{"formula": "Sb3AsS6", "sg": "Pmc2_1, orthorhombic", "xc": "G0W0 with spin-orbit coupling", "calculated VBM–CBM gap [eV]": 1.5}
{"formula": "NaCl-type gallium monotelluride(3 1 1)", "xc": "DFT (r2SCAN)", "E_vac − E_F [eV]": 5.0}
{"formula": "LiAg3In intermetallic", "sg": "R-3m, rhombohedral", "case": "slab: large", "xc": "RPBE", "remark": "−3.43 eV on another face", "DFT-RPBE adsorption energy of OH relative to that of OOH [eV]": -3.916}
{"formula": "Pt5In", "sg": "Cmmm", "case": "interstitial H", "xc": "DFT (r2SCAN)", "binding energy of a single interstitial H atom [eV]": -0.41, "relaxation volume of one H interstitial [Å3]": 4.2, "change in total magnetization of the cell upon insertion of one H atom [μ_B]": 0.00}
{"formula": "scandium niobium nitride ScNbN2", "sg": "P6_3/mmc, hexagonal", "xc": "r²SCANh", "calculated direct band gap [eV]": 0.44, "calculated band gap including spin-orbit coupling [eV]": 0.39, "ρ_calc [g/cc]": 6.42, "energy above the convex hull of competing phases [meV/atom]": -116}
{"formula": "CuCd2InSe4", "sg": "I-42m", "case": "(102) surface", "xc": "r²SCAN+rVV10", "surface energy per unit area [J/m²]": 0.5}
{"formula": "Zr10Sn7 intermetallic", "sg": "P-31m, trigonal", "xc": "DFT (r2SCAN)", "ρ_calc [g/cc]": 7.50, "energy above the convex hull of competing phases [meV/atom]": 4, "cohesive energy of the solid [eV atom⁻¹]": 5.33, "density of states at the Fermi level [per eV per atom]": 0.55}
{"formula": "CaV2O6", "sg": "C2/m", "xc": "DFT (r2SCAN)", "electron polaron level below the CBM [eV]": 1.39, "E_ST (electron) [eV]": 0.58, "energy gain from electron self-localization on a metal or metalloid atom [eV]": 0.58}
{"formula": "bismuth magnesium oxide Bi4MgO8", "sg": "P-1, triclinic", "case": "(1 0 -1)-oriented surface", "xc": "DFT (r2SCAN)", "ionization energy [eV]": 4.4}
{"formula": "Ag2CdGeS4(3 1 0)", "sg": "Pna2_1, orthorhombic", "xc": "DFT (r2SCAN)", "remark": "perhaps lowered by a distortion", "surface energy per unit area [J/m²]": 0.3}
{"formula": "platinum tin silicide Pt5SnSi", "sg": "P4/mmm, tetragonal", "case": "(1 1 2)-oriented surface", "xc": "DFT (r2SCAN)", "surface energy per unit area [J/m²]": 1.6}
{"formula": "schafarzikite-type NiSb2O4", "xc": "r²SCAN+U", "surface oxygen vacancy formation energy [eV]": 3.62}
{"formula": "Ca2AgGa intermetallic", "sg": "Amm2, orthorhombic", "case": "(0 0 1)-oriented surface", "xc": "DFT (r2SCAN)", "NH3 adsorption energy ΔE_ads in the molecular state from r2SCAN [eV]": -0.76}
{"formula": "CuSnF6", "sg": "P-1", "xc": "r²SCAN+rVV10", "remark": "the magnetic order is undecided", "magnetic moment per atom [μ_B/atom]": 0.0}
{"formula": "Ga2SiS", "sg": "I-42d, tetragonal", "case": "start: r²SCAN", "xc": "GW (G₀W₀@r²SCAN)", "calculated VBM–CBM gap [eV]": 2.3}
{"formula": "BaSrLa8Si6O26", "sg": "P3, trigonal", "xc": "DFT (r2SCAN)", "atomic volume [Å³/atom]": 14}
{"formula": "Nb4Ga2C", "sg": "Fd-3m", "xc": "DFT (r2SCAN)", "shear modulus of elasticity [GPa]": 111, "Young's modulus [GPa]": 281}
{"formula": "Tl2SiSe3", "sg": "P-1, triclinic", "xc": "DFT (r2SCAN)", "formation energy from the elements [eV atom⁻¹]": -0.6}
{"formula": "lithium manganese iodide Li2Mn3I8", "sg": "R-3m, rhombohedral", "xc": "hybrid DFT (HSE06)", "calculated direct band gap [eV]": 3.60}
{"formula": "brannerite-type zinc metavanadate", "sg": "C2/m, monoclinic", "xc": "the study of doping limits (r²SCAN, against HSE06's band edges)", "upper limit of the Fermi level under n-type doping, measured down from the CBM [eV]": 0.682, "p-type Fermi-level pinning energy above the valence-band maximum [eV]": 1.75}
{"formula": "CuIn5S8", "sg": "F-43m", "xc": "hybrid DFT (HSE06)", "calculated direct band gap [eV]": 1.16, "experimental value": "CuIn5S8 (alloy, Fd-3m): smallest direct gap = 1.62 eV (300 K, photoresponse edge of a surface barrier)"}
{"formula": "TiGe2O6", "sg": "P-31m, trigonal", "xc": "DFT (r2SCAN)", "shear modulus of elasticity [GPa]": 149, "Young's modulus [GPa]": 372}
{"formula": "calcium nickel silicide CaNi4Si", "sg": "Cmmm, orthorhombic", "xc": "DFT (r2SCAN)", "magnetic moment per atom [μ_B/atom]": 0.0}
{"formula": "β-hafnium fluoride", "xc": "DFT (r2SCAN)", "hole polaron level above the VBM [eV]": 4.37, "hole self-trapping energy [eV]": 1.733}
{"formula": "Sc2Hg3In3 intermetallic", "sg": "Pmmm, orthorhombic", "xc": "r²SCAN+rVV10", "equilibrium crystal shape (ECS) elongation": 1.01, "equilibrium morphology flatness": 1.008, "area fraction of the dominant facet family in the Wulff shape [%]": 40, "average surface energy γ_avg of the Wulff particle [J/m²]": 1.06, "formation energy of a 5 nm nanoparticle [eV atom⁻¹]": -0.206, "Wulff crystal sphericity": 0.96}
{"formula": "Ba2Zr3MoF20", "sg": "P1", "xc": "DFT (r2SCAN)", "shear modulus of elasticity [GPa]": 17, "Young's modulus [GPa]": 46}
{"formula": "Co7Pd24Pb intermetallic", "sg": "Pm-3m, cubic", "case": "(1 0 0)-oriented surface", "xc": "DFT (r2SCAN)", "surface energy per unit area [J/m²]": 1.4}
{"formula": "WCr2 intermetallic", "sg": "Fd-3m, cubic", "case": "(3 1 1)-oriented surface, non-spin-polarized", "xc": "DFT (r2SCAN)", "E_vac − E_F [eV]": 4.6}
{"formula": "indium aluminum antimonide InAlSb2", "sg": "P-4m2, tetragonal", "xc": "hybrid DFT (HSE06)", "calculated direct band gap [eV]": 1.25}
{"formula": "palladium boride Pd16B3", "sg": "C2/c, monoclinic", "case": "Br_i defect", "xc": "DFT (r2SCAN)", "binding energy of a single interstitial Br atom [eV]": -3.40, "relaxation volume of one Br interstitial [Å3]": 29.8, "change in total magnetization of the cell upon insertion of one Br atom [μ_B]": 0.00}
{"formula": "LiAsSe2", "sg": "Cc", "xc": "hybrid DFT (HSE06)", "calculated direct band gap [eV]": 1.36, "calculated band gap including spin-orbit coupling [eV]": 1.24, "experimental value": "band gap = 1.11 eV (powder)"}
{"formula": "Ta4WMn", "sg": "P4/mmm", "xc": "DFT (r2SCAN)", "atomic volume [Å³/atom]": 16}